- rhombohedral InBP2 (11-20) [R3m, No. 160], 5.4 Å thick film: PBEsol E_vac − E_CBM 4.10 eV
- orthorhombic ordered W0.5Mo0.5Se2 [Pmmn, No. 59], free-standing 2D crystal, 5 monolayers: HSE06@PBE E_vac − E_CBM 3.65 eV
- monoclinic Cu2NCl (100) [C2, No. 5], 9.5 Å thick film: PBEsol E_vac − E_CBM 5.63 eV
- trigonal MoSeTe [P-3m1, No. 164], free-standing 2D crystal, 3 monolayers: LDA (remark: doubtful) E_vac − E_CBM 3.97 eV
- rhombohedral In2CS (11-20) [R3m, No. 160], 9.6 Å thick film: r2SCAN E_vac − E_CBM 4.33 eV
- BaCl2, (110) film, about 10 Å thick, with Sr for the outermost Ba: PBEsol+D3(BJ) E_vac − E_CBM 1.87 eV
- MgZn4O5 [C2/m], (100) surface, 4.3 Å film: r2SCAN+D4 E_vac − E_CBM 4.89 eV; vs lab value: Zn0.8Mg0.2O (P63mc): electron affinity 3.7 eV (film, UPS and UV-vis Tauc gap)
- Bi2Sb2Se3Te3 [Cm], sheet, 3 layers: HSE06@PBE (remark: doubtful) E_vac − E_CBM 4.93 eV
- rutile GeO2 [P42/mnm], (001) surface, 10.2 Å film: r2SCAN E_vac − E_CBM 5.88 eV
- H2FeO2, Co substituting for Fe in a sheet, 1 in 7: HSE03 (remark: doubtful: the result may owe much to the strain of another method's geometry) E_vac − E_CBM 1.27 eV
- wolframite-type MgWO4 (001) [P2/c, No. 13], 7.4 Å thick film: PBEsol E_vac − E_CBM 4.12 eV
- rhombohedral B2NP (11-20) [R3m, No. 160], 7.2 Å thick film: LDA E_vac − E_CBM 5.09 eV
- MgCdZn3Se5 [Imm2], (100) surface, 8.2 Å film: PBEsol E_vac − E_CBM 3.98 eV
- K2NiF4-type Cs2CdCl4 (100), 8.1 Å thick film: PBE E_vac − E_CBM 2.81 eV
- 1T-SnSe2 [P-3m1], sheet, 2 layers: r2SCAN+rVV10 E_vac − E_CBM 5.34 eV; vs lab value: SnSe2 (P-3m1): electron affinity 5.18 eV (n-type)
- monoclinic PbCrO4 (001) [P2_1/c, No. 14], 3.5 Å thick film: PBEsol (remark: doubtful) E_vac − E_CBM 4.88 eV